Ag1 La1 Sc1 Y1 (P4mm) by HSE06 (remark: doubtful) → mean Fermi velocity 3.342 10⁵ m/s
MgScZnPt (P4mm) by PBEsol (remark: doubtful) → mean Fermi velocity 5.180 10⁵ m/s
Ba3Sr (P-6m2) by HSE06 (remark: doubtful) → mean Fermi velocity 2.086 10⁵ m/s
Al1 Pt3 (P-6m2) by PBEsol (remark: doubtful) → mean Fermi velocity 6.434 10⁵ m/s
BaAl3 (Pmmm) by PBEsol (remark: doubtful) → mean Fermi velocity 7.595 10⁵ m/s
NiAs-type scandium monotelluride, +2% uniaxial strain along [1-100] by AM05 (remark: doubtful) → mean Fermi velocity 2.842 10⁵ m/s
Au1 V1 (P4/nmm) by r2SCAN (remark: doubtful) → mean Fermi velocity 3.635 10⁵ m/s
B2 IrAl (Pm-3m), +1.5% biaxial strain in the (110) plane by r2SCAN-L (remark: doubtful) → mean Fermi velocity 3.475 10⁵ m/s
body-centered cubic vanadium, -0.75% uniaxial strain along [111] by r2SCAN+rVV10 → mean Fermi velocity 4.151 10⁵ m/s, Drude plasma energy (mean over directions) 8.253 eV, Drude plasma energy (in the basal plane) 8.252 eV, Drude plasma energy (along c) 8.255 eV, resistivity times mean free path, ρλ (mean over directions) 3.514 10⁻¹⁶ Ω m², resistivity times mean free path, ρλ (in the basal plane) 3.505 10⁻¹⁶ Ω m² [lab value: unstrained V (Im-3m): plasma energy = 5.29 eV (from infrared Drude fit, optical), plasma energy = 5.16 eV (Drude fit by eye to infrared optical constants)]
Ag3 In1 (P-6m2) by LDA (remark: doubtful) → mean Fermi velocity 11.31 10⁵ m/s
Ba1 Ca1 (Fd-3m), on the lattice of BaSr by HSE06 (remark: doubtful) → mean Fermi velocity 2.920 10⁵ m/s
Al1 Ga1 (P-6m2) by r2SCAN+SOC (remark: doubtful) → mean Fermi velocity 15.79 10⁵ m/s
Hf2CuGa (Fm-3m) by HSE06 (remark: doubtful) → mean Fermi velocity 3.331 10⁵ m/s
Al1 Cu1 Ru2 (P4/mmm) by AM05 (remark: doubtful) → mean Fermi velocity 3.880 10⁵ m/s
Sc2 Zn1 Zr1 (P4/mmm) by MS-B86bl → mean Fermi velocity 2.423 10⁵ m/s
Ba3La (P-6m2), on the lattice of Ba3Sr by PBEsol (remark: doubtful) → mean Fermi velocity 1.833 10⁵ m/s
L1₂-ordered Pt3Ag, +1% uniaxial strain along [110] by LAK → mean Fermi velocity 4.057 10⁵ m/s, energy relative to the unstrained cell 0.611 meV/atom, uniaxial stress, positive in tension 1.141 GPa
Nb1 W3 (Immm) by LAK (remark: doubtful) → mean Fermi velocity 7.692 10⁵ m/s
In1 Ir2 Zr1 (P4/mmm) by vdW-DF2 (remark: doubtful) → mean Fermi velocity 5.244 10⁵ m/s
Ag2 Sn1 Zn1 (Cmmm) by revTPSS (remark: doubtful) → mean Fermi velocity 9.877 10⁵ m/s
Ge1 Ti1 (P4/mmm) by PBEsol (remark: doubtful) → mean Fermi velocity 4.120 10⁵ m/s
hcp Cd (P63/mmc) by HSE06 (remark: doubtful) → mean Fermi velocity 13.41 10⁵ m/s
In1 Sc2 Te1 (R3m), on the lattice of Sc2InSe by mBEEF (remark: doubtful) → mean Fermi velocity 3.060 10⁵ m/s
In1 Pt2 Sc1 (P4/mmm) by PBEsol (remark: doubtful) → mean Fermi velocity 5.672 10⁵ m/s
Ga1 Mo1 Ni2 (P4/mmm), on the lattice of MoNi2Al by WC (remark: doubtful) → mean Fermi velocity 3.413 10⁵ m/s
Pt3Au (Cmmm) by PBEsol (remark: doubtful) → mean Fermi velocity 3.764 10⁵ m/s
S1 Sc2 Te1 (R3m), -1% biaxial strain in the (11-20) plane by r2SCAN → mean Fermi velocity 2.745 10⁵ m/s, energy relative to the unstrained cell 2.425 meV/atom, mean in-plane stress, positive in tension -1.857 GPa
Ni1 Ru1 Y2 (P4/mmm) by PBEsol (remark: doubtful) → mean Fermi velocity 4.075 10⁵ m/s
Hf1 Mo2 Zr1 (Fm-3m) by LDA → mean Fermi velocity 4.568 10⁵ m/s
Cu1 Si1 Zn2 (Pmm2), on the lattice of CuZn2Al by r2SCAN+SOC (remark: doubtful) → mean Fermi velocity 8.685 10⁵ m/s
PdAg3 (Pm-3m) by PBEsol → mean Fermi velocity 8.874 10⁵ m/s, Drude plasma energy (mean over directions) 7.297 eV, resistivity times mean free path, ρλ (mean over directions) 9.742 10⁻¹⁶ Ω m²
Ti3Ga (Pm-3m) by r2SCAN-L (remark: doubtful) → mean Fermi velocity 1.966 10⁵ m/s